Calculations on zinc-blende ScN (F-43m) with DFT (LDA) yield a computed band gap of 2.30 eV. As measured, ScN (rock salt, Fm-3m) has a band gap of 1.2 eV (ARPES).

With DFT (PBE), we obtain for rhombohedral ordered Zr0.5Ti0.5N (R-3m, No. 166) a density of 6.381 g/cc, an average nearest-neighbour interatomic distance of 2.192 angstrom, a cell length a of 3.138 angstrom, a c-axis length of 15.30 angstrom and a shortest Ti–X distance (X any atom) of 2.167 angstrom.